Formula  Symmetry  System  Theory  Remark  Result  experimental value
Ge2LaRhZn(100)  I-4m2, #119  6.2 Å slab  BEEF-vdW  -  work function 3.96 eV  -
nickel pyrovanadate  C2/c, #15  -  HSEsol  not the ground state  volume 12.9 Å³/atom  Ni2V2O7 (P21/c): volume = 11.33 Å³/atom (diffraction)